Crystal & Space group & Case & Theory & Remark & Result & measured \\
\hline
(101̄0)-oriented aluminum nitride surface & - & 5.4 Å film & PBEsol+D3(BJ) & - & electron affinity χ 3.14 eV & AlN (wurtzite, P63mc): electron affinity 1.9 eV (298 K) \\
(001)-oriented B1 magnesium selenide surface & - & 13.6 Å film & GGA-PBE & - & electron affinity χ 3.65 eV & - \\
1T-titanium diselenide & - & two-dimensional (2D) nanosheet, 4 layers & r2SCAN meta-GGA & - & E_vac − E_F 5.49 eV & - \\
hexagonal WSSe & P6̄m2 & Br dopant on a Se site, 1 in 8 & GGA-PBEsol & doubtful: it includes the strain energy of another functional's geometry & substitution energy 1.08 eV & - \\
triclinic AlIn₅PNAs₃Sb & P1 & - & r2SCAN meta-GGA & - & E_form -0.28 eV/atom & - \\
Mg3Zn5Te8 & Pmm2 & Ag substituting for Zn (site 3 of 3), 1 in 10 & r2SCAN meta-GGA & - & a 4.416 Å; lattice parameter b 17.61 Å; c-axis lattice parameter 6.300 Å; average nearest-neighbor distance at the 4-coordinate dopant site 2.748 Å; ΔV/V (per-atom volumes) 0.503 % & - \\
(100)-oriented t-hafnia surface & - & 5.3 Å film & PBE0@PBE & - & valence band maximum below the vacuum level 5.99 eV & - \\
(112̄0)-oriented trigonal GeSiCSn surface & P3m1 & 5.6 Å film & GGA-PBE & - & E_vac − E_F 4.87 eV & - \\
(101)-oriented tetragonal Zr₂Ni surface & I4/mcm & 4.0 Å film & GGA-PBE & - & density of states within about 0.2 eV of the Fermi energy 1.197 states/eV per atom & - \\
(100)-oriented tetragonal InAl₂AsSb₂ surface & I4̄m2 & 8.6 Å film & PBEsol+D3(BJ) & - & valence band maximum below the vacuum level 4.73 eV & - \\
monoclinic HfSSe & P2/m & two-dimensional (2D) nanosheet, 3 layers & r²SCAN+D3(BJ) & - & electron effective mass 0.38 m_0 & - \\
CoTe2 & P-3m1 & sheet, 1 layer & DFT-LDA & - & E_vac − E_F 5.12 eV & - \\
InGaAlP3 & P3m1 & (11-20) surface, 5.9 Å film & GGA-PBE & - & valence band maximum below the vacuum level 5.39 eV & - \\
trigonal BaSrPt₂As₂ & P3̄m1 & Lu dopant on a Ba site, 1 in 4 & GGA-PBEsol & - & density of states within about 0.4 eV of the Fermi energy 0.469 states/eV per atom & - \\
monoclinic In₂GaAlN₄ & Pm & - & GGA-PBE & - & average distance from Ga to its 4 nearest neighbors 1.980 Å; average distance from In to its 4 nearest neighbors 2.173 Å & - \\
MoSTe & R3m & - & r²SCAN+D3(BJ) & - & cell volume per atom 21.1 Å3/atom & - \\
Zr₄N₄Cl₃Br & - & neutral Cl vacancy defect (site 1 of 2) in a sheet, 36-atom cell & GGA-PBE & doubtful: the moment doesn't fit the electron count, so bands are partly filled on this k-mesh & net spin magnetization integrated over the cell 0.778 Bohr magnetons; maximum local spin moment 0.255 Bohr magnetons & - \\
monoclinic Hf₃ZrSe₇Te & Cm & two-dimensional (2D) nanosheet, 1 layer & PBE+D3(BJ) & - & energy of cleavage 0.43 J/m2 & - \\
CoCuSi2 & - & (010) film, about 12 Å thick (on the ordered crystal's own axes), with Li for the outermost Cu & GGA-PBE & - & mean distance to the closest neighbouring atom 2.340 Å; thickness d from the bottommost to the topmost atom 11.05 Å; d_NN between a substituted site and the rest of the film 2.587 Å & - \\
Pt2Se3Te & - & neutral Te vacancy in a sheet, 24-atom cell & GGA-PBEsol & doubtful & E_vac − E_F 4.88 eV & - \\
trigonal AlBNP & P3m1 & - & PBE+D3(BJ) & - & a 3.161 Å; c-axis lattice parameter 6.468 Å & - \\
InGaS3 & C2/m & (110) surface, 11.0 Å film & r²SCAN+rVV10 & - & theoretical lowest direct bandgap 0.486 eV & bulk InGaS3 (P61): band gap 2.73 eV (imaging spectroscopic ellipsometry) \\
rhombohedral germanium monotelluride & - & neutral Te vacancy defect, 32-atom cell, Te-rich & GGA-PBE & doubtful: it includes the strain energy of another functional's geometry & E_form 2.24 eV & - \\
(001)-oriented monoclinic CoNiSi₂ surface & P2₁ & 4.4 Å film & GGA-PBEsol & - & density of states within about 0.2 eV of the Fermi energy 0.576 states/eV per atom & - \\
trigonal Cd₅ZnSeTe₅ & P3m1 & Sb dopant on a Te site (site 4 of 5), 1 in 15 & r2SCAN meta-GGA & - & substitution energy 1.72 eV & - \\
fluorite-type nickel disilicide & - & Pd dopant on a Ni site, 1 in 8 & GGA-PBE & - & substitution energy 0.72 eV & - \\
ilmenite-type ZnGeO3 & R-3 & - & GGA-PBE & - & cell volume per atom 10.3 Å3/atom & - \\
triclinic MnBi₂Se₄ & P1̄ & neutral Se vacancy defect (site 3 of 4), 28-atom cell & GGA-PBE & not the ground state & net spin magnetization integrated over the cell 20 Bohr magnetons; maximum local spin moment 4.612 Bohr magnetons & - \\
rhombohedral Li₄Mg₂AuGa & R3m & - & RPBE+D3 & doubtful: it includes the strain energy of another functional's geometry & E_form -0.46 eV/atom & - \\
chalcopyrite LiGaTe2 & I-42d & (110) surface, 6.8 Å film & GGA-PBE & - & valence band maximum below the vacuum level 5.56 eV & - \\
HfSnS₂Se₂ & - & Sb dopant on a Sn site in a sheet, 16.7% Sb & PW91 & - & E_vac − E_F 6.07 eV & - \\
tetragonal ordered Sn₀.₂₅Si₀.₇₅ & I4̄2d & - & GGA-PBE & - & ρ_calc 4.519 g/cm3; mean distance to the closest neighbouring atom 2.576 Å; a 7.232 Å; c-axis lattice parameter 5.703 Å; average distance from Sn to its 6 nearest neighbors 2.838 Å; average distance from Si to its 6 nearest neighbors 2.696 Å & - \\